| compound | space group | case | theory | remark | result | measured |
|---|---|---|---|---|---|---|
| Sn5SSe3Te | I4mm | -2% uniaxial strain along [001] | HSE06 hybrid DFT | doubtful: the gap is so narrow that the bands may be crossed or inverted | theoretical E$_g$^dir 0.176 eV | - |
| BaSrCa$_2$Bi$_2$O | I4mm, #107 | - | AM05 | - | theoretical E$_g$^dir 0.575 eV | - |
| xenon (Xe) | Im-3m, #229 | - | DFT-LDA | - | theoretical E$_g$^dir 5.802 eV | Xe (Fm-3m): band gap 9.3 eV (exciton series limit in absorption and reflection) |
| cooperite (platinous sulfide) | - | +0.75% (001) biaxial strain | rSCAN | - | theoretical E$_g$^dir 0.724 eV | unstrained PtS (P42/mmc): optical gap 1.4 eV (at an unstated temperature, by diffuse reflectance) |
| Ag$_3$TeO$_3$F$_3$ | R3, #146 | - | CAM-B3LYP | doubtful: it relaxed to a cell whose proportions differ from the given one's by over 8% | theoretical E$_g$^dir 4.868 eV | - |
| Cd$_5$Mg$_2$Se$_7$ | R3m, #160 | - | HSE06 hybrid DFT | - | theoretical E$_g$^dir 1.827 eV | - |
| Nb$_2$Co$_2$SiGe | P-4m2, #115 | - | DD-r2SCANH | - | theoretical E$_g$^dir 1.760 eV | - |
| Mg$_2$PbZnTe$_4$ | Pm, #6 | - | GW (G0W0@PBEsol) | - | theoretical E$_g$^dir 2.038 eV; median energy of optical transitions 4.763 eV | - |
| orthorhombic perovskite bismuth indate | Pna2$_1$, #33 | -0.8% uniaxial deformation along [010] | r2SCAN meta-GGA | - | theoretical E$_g$^dir 3.543 eV | - |
| C$_6$H$_3$I$_2$NSe$_3$ | P-1, #2 | - | evGW0@r2SCAN | - | theoretical E$_g$^dir 1.806 eV | - |
| C$_{10}$H$_{12}$N$_2$ | Cc, #9 | at p = 1.5 GPa | rVV10 | - | theoretical E$_g$^dir 2.689 eV | - |
| SnS2 | Fd-3m | at 1 GPa | B1WC | - | theoretical E$_g$^dir 2.280 eV | SnS2 (P-3m1) at ambient pressure: smallest direct gap 2.88 eV (optical measurement) |